Calculated properties

formula; space group; observed; theory; atomic volume [Å³/atom]
Mg₂EuSb₂; P3̄m1, trigonal; volume = 29.49 Å³/atom (diffraction); r²SCANh; 29.7
rutile germanium(IV) oxide; P4₂/mnm, tetragonal; volume = 9.20 Å³/atom (diffraction); r²SCAN0; 9.1
La3CuO2S3; Pnma; volume = 19.20 Å³/atom (diffraction); r2SCAN meta-GGA; 19.3
Cs2KMnF6; Fm-3m; -; r²SCAN+U, at 300 K with vibrations; 19.0
wolframite indium orthotantalate; -; volume = 11.98 Å³/atom (diffraction); AM05; 12.1
GdPd3; Pm-3m; volume = 16.98 Å³/atom (diffraction); DFT (PBEsol); 16.9
cubic Laves phase Mo₂Hf; -; volume = 18.13 Å³/atom (diffraction); r²SCAN+D3; 17.7
KSi₂P₃; C2/c, monoclinic; volume = 22.44 Å³/atom (296 K, diffraction); PBE0; 22.7